Within DFT-r2SCAN, wurtzite MgTe (-1.5% biaxial strain in the (0001) plane) is found to have a cell volume per atom of 33.1 Å3/atom. In experiments on unstrained MgTe (P63mc), the volume is 32.42 Å³/atom (diffraction).
Within DFT-r2SCAN, ZnAl₂O₄ spinel (-1.5% uniaxial strain along [111]) is found to have a cell volume per atom of 9.3 Å3/atom. Experiment gives unstrained ZnAl2O4 (Fd-3m) a volume of 9.44 Å³/atom (diffraction).
Within r2SCAN+SOC, Au2In2BiSb (P-4m2) is found to have a cell volume per atom of 25.8 Å3/atom.
Cr1 Ni5 (P4/mmm) was studied in DFT-r2SCAN, where its cell volume per atom equals 10.6 Å3/atom.
Au4S4IBr3 (P1) was studied in optB88-vdW, where its cell volume per atom equals 26.7 Å3/atom.
Within MACE-MPA-0 (machine-learned potential), beta-cristobalite SiO2 (I-42d) (-0.8% biaxial strain in the (001) plane) is found to have a cell volume per atom of 15.6 Å3/atom. Experiment gives unstrained SiO2 (P3221) a volume of 12.54 Å³/atom (diffraction).
Hf1 Zn3 Zr2 (P4/mmm) was studied in DFT-HSE06, where its cell volume per atom equals 18.3 Å3/atom.
Within HSE06+D3(BJ), 1T-HfSe2 (P-3m1) (at 6 GPa) is found to have a cell volume per atom of 21.2 Å3/atom.
Within DFT-PBEsol, Cu1 Ir1 Si2 Zn4 (P-6m2) is found to have a cell volume per atom of 14.2 Å3/atom.
Within DFT-PBEsol, Ba2 Cu1 O4 (I4/mmm) is found to have a cell volume per atom of 14.4 Å3/atom.
Br2 I2 La3 O4 Y1 (I4mm) was studied in SevenNet-l3i5+D3(BJ) (machine-learned potential), where its cell volume per atom equals 23.4 Å3/atom.
Within DFT-PBEsol, Ag1 Ge1 In2 Sr1 (I4mm) is found to have a cell volume per atom of 24.2 Å3/atom.
Within AM05, Ge1 N4 Si1 Zn2 (I-42m) is found to have a cell volume per atom of 10.8 Å3/atom.
Within DFT-r2SCAN, gamma-Mg₂GeO₄ is found to have a cell volume per atom of 10.0 Å3/atom. As measured, it has a volume of 10.01 Å³/atom (diffraction).
Within DFT-r2SCAN, Cu2 Ga2 Zr1 (I4/mmm) is found to have a cell volume per atom of 15.4 Å3/atom.
Within DFT-r2SCAN, K2 Sn1 Sr1 Te4 (I-42m) (-1.5% uniaxial strain along [100]) is found to have a cell volume per atom of 36.8 Å3/atom.